Computed values

Formula  Theory  Cell parameter a [angstrom]  Unit-cell parameter b [angstrom]  c-axis lattice parameter [angstrom]  measured
alpha-Dy2S3  r2SCAN+rVV10  7.262  3.863  15.099  a = 7.284, b = 3.881, c = 15.143 Å (diffraction, on the paper's own axes)